Calculated properties

We ran r2SCAN on the (100) surface of InMnF3 in Ama2 (6.1 Å film) (remark: not the ground state) and found that its calculated band gap is 2.61 eV.

In the lab, bulk Li2CdSiS4 (Pmn21) shows a band gap of 3.76 eV. When the (100) surface of Li2CdSiS4 in I-4 (14.0 Å film) is calculated with HISS, the calculated smallest direct gap is 4.271 eV.

We ran rVV10 on a sheet of W$_2$ZrO$_8$ in P$\bar{3}$m1 (2-layer-thick film) and found that its electron affinity is 5.55 eV.

When CoPtCu2 in P4mm is calculated with PBEsol, the lattice constant a is 2.662 Å, the lattice constant c is 6.865 Å, the density is 13.01 g/cm³, the mean distance to the nearest neighbour is 2.507 Å and the shortest distance between two atoms is 2.483 Å.

When 6H-Ta$_2$SrBa$_3$O$_9$ is calculated with HSEsol, the calculated widest gap near the Fermi level is 5.581 eV and the calculated gap between filled and empty levels is 5.581 eV.

We ran HSE06 on the (110) surface plane of MnWTa$_2$ in Fm$\bar{3}$m (film 11.1 angstroms in thickness) (remark: doubtful: it includes the strain energy of another functional's geometry) and found that its surface energy is 2.10 J/m2.

When germanium on the aluminum site (site 1 of 4) in Al$_8$LaMg$_3$ in P3m1 (12.5% Ge doping) is calculated with HSE06, the density of states within about 0.4 eV of the Fermi level is 0.363 states/eV per atom.

We ran WC on In$_3$Ag$_2$Au$_3$ in P6$_3$/mcm and found that its density of states within about 0.4 eV of the Fermi level is 0.283 states/eV per atom.

When tungsten on the silicon site in ilmenite-type ZnSiO$_3$ in R$\bar{3}$ (substituted fraction x = 1/8) is calculated with r2SCAN+D3(BJ)-ATM, the net spin moment of the cell is 2 μB.

We ran r2SCAN+rVV10 on antimony on the vanadium site in VMoTe$_4$ in P$\bar{3}$m1 (substituted fraction x = 1/6) (remark: doubtful: the moment doesn't fit the electron count, so bands are partly filled on this k-mesh) and found that its net spin moment of the cell is 5.756 μB and its largest spin moment on one atom is 1.685 μB.

We ran HSE03 on the (100) surface plane of ordered Ga$_{0.6}$Al$_{0.4}$As in I$\bar{4}$m2 (film 8.0 angstroms in thickness) and found that its ionization energy is 5.45 eV.

When phosphorus on the oxygen site (next to 2 Pt and 1 Ti) in PtTiO$_4$ in I4$_1$md (substituted fraction x = 1/24) is calculated with r2SCANh, the calculated gap between filled and empty levels is 0.848 eV, the net spin moment of the cell is 1 μB and the largest spin moment on one atom is 0.402 μB.

When neutral antisite arsenic on the zirconium sublattice (14-fold site) in RhZr$_6$As$_2$ in P31m (simulation box of 27 atoms) is calculated with r2SCAN+D3(BJ), the density of states within about 0.4 eV of the Fermi level is 0.649 states/eV per atom.

When the (10$\bar{1}$0) surface plane of Mo$_2$FeKO$_8$ in P$\bar{3}$m1 (film 9.8 angstroms in thickness) is calculated with r2SCAN, the largest spin moment on one atom is 2.886 μB.

When Li substituting for Ag in AgAl7 in Fm-3m (1 in 4) is calculated with HSE06 (remark: doubtful: it includes the strain energy of another functional's geometry), the substitution energy is -0.40 eV.

We ran r2SCAN+D3(BJ) on oxygen on the fluorine site (site 1 of 4) in Au$_3$F$_8$ in P2$_1$/c (3.12% O doping) and found that its density of states within about 0.4 eV of the Fermi level is 0.238 states/eV per atom.

We ran HISS on a sheet of Al$_2$Mg$_2$S$_2$Se$_3$ in P$\bar{3}$m1 (2-layer-thick film) and found that its calculated smallest direct gap is 2.962 eV.

When the (101) surface plane of Sc$_4$La$_2$Ge$_3$O$_2$ in I4/mmm (film 4.2 angstroms in thickness) is calculated with LDA, the calculated band gap is 0.00 eV.

We ran r2SCAN+D4+SOC on neutral antisite zinc on the gallium sublattice in AlGaZnSe$_3$Te in P1 (35-atom supercell, elemental reference states) (remark: doubtful: it includes the strain energy of another functional's geometry) and found that its defect formation energy is 0.86 eV.

When the (100) surface plane of Nb$_2$Si in I4/mcm (film 12.3 angstroms in thickness) is calculated with HSE06, the density of states within about 0.2 eV of the Fermi level is 0.615 states/eV per atom.

We ran HISS on the (10$\bar{1}$0) surface plane of AlIn$_2$As$_3$ in P6$_3$mc (film 10.9 angstroms in thickness) and found that its electron affinity is 3.80 eV.

When the (010) surface plane of NiIrY$_2$ in P2$_1$/m (film 4.1 angstroms in thickness) is calculated with HISS+SOC (remark: doubtful), the density of states within about 0.2 eV of the Fermi level is 0.641 states/eV per atom.

When a neutral germanium-site vacancy in IrRuBaGe$_2$ in I$\bar{4}$m2 (simulation box of 25 atoms) is calculated with r2SCAN, the density of states within about 0.4 eV of the Fermi level is 0.469 states/eV per atom.

We ran HSE06 on a neutral scandium-site vacancy (14-fold site) in Ga$_3$PdSc$_4$ in P4/mmm (32-atom supercell, elemental reference states) (remark: doubtful: it includes the strain energy of another functional's geometry) and found that its defect formation energy is 1.95 eV.

When sulfur on the phosphorus site in Pd$_6$Y$_2$P$_3$ in P31m (substituted fraction x = 1/9) is calculated with r2SCAN+D3(BJ)-ATM, the density of states within about 0.4 eV of the Fermi level is 0.419 states/eV per atom.

When the (11$\bar{2}$0) surface plane of ZnCdMgSe$_3$ in P3m1 (film 10.4 angstroms in thickness) is calculated with PBEsol, the ionization energy is 5.78 eV.

When niobium on the gallium site in TlSe-type In$_{0.5}$Ga$_{0.5}$Te (substituted fraction x = 1/8) is calculated with r2SCANh, the calculated widest gap near the Fermi level is 0.227 eV, the calculated gap between filled and empty levels is 0.227 eV and the largest spin moment on one atom is 1.447 μB.

We ran PBEsol on a (001) film of CoFe$_2$ (film thickness ~12 Å, {110}-oriented with respect to the parent cubic axes, Mn in place of the outermost Fe) and found that its work function is 4.81 eV.

When gallium on the germanium site in Sr$_2$GeO$_4$ in P2$_1$/c (substituted fraction x = 1/4) is calculated with r2SCAN, the substitution energy is 2.05 eV.

We ran PBEsol on La$_2$MgGeO$_6$ in R$\bar{3}$ and found that its lattice constant a is 5.510 Å and its lattice constant c is 13.25 Å.

When a sheet of SnGeSSe3 in P21/m (1 layer) is calculated with LDA, the electron affinity is 5.70 eV.

We ran HSE06 on palladium on the gold site (next to 6 Al) in Al$_5$Au$_5$Sr$_2$ in Pmmm (substituted fraction x = 1/10) and found that its density of states within about 0.4 eV of the Fermi level is 0.333 states/eV per atom.